{"formula": "PdSBr2", "sg": "P-1", "xc": "HSE", "computed band gap [eV]": 2.14}
{"formula": "hexagonal ScHS", "sg": "P63/mmc", "xc": "HSEsol", "computed band gap [eV]": 1.71}
{"formula": "rhombohedral CaHgO2", "sg": "R-3m", "xc": "r²SCAN", "density [g/cm3]": 6.56, "cohesive energy per atom [eV per atom]": 3.98}
{"formula": "orthorhombic Li2TeO4 (lithium tellurate)", "sg": "Imma", "xc": "r2SCAN+rVV10", "density [g/cm3]": 4.56, "E_hull (compound itself excluded from the hull) [meV atom⁻¹]": 51, "cohesive energy per atom [eV per atom]": 4.13, "lab value": "Li2TeO4 (tetragonal, distorted inverse spinel, P4122): density 4.48 g/cm³ (measured density)"}
{"formula": "hexagonal Ce2U4Co9B4", "sg": "P6/mmm", "xc": "r²SCAN", "E_f [eV per atom]": -0.21}
{"formula": "CsI", "sg": "Imma", "xc": "GGA-PBE", "atomic volume [Å^3/atom]": 192.3, "lab value": "CsI (Pm-3m): volume 47.62 Å³/atom (diffraction)"}
{"formula": "hexagonal MnRu", "sg": "P63/mmc", "xc": "GGA-PBE", "atomic volume [Å^3/atom]": 13.1}
{"formula": "cubic V2SiO4", "sg": "Fd-3m", "xc": "PBE+U", "density [g/cm3]": 4.46}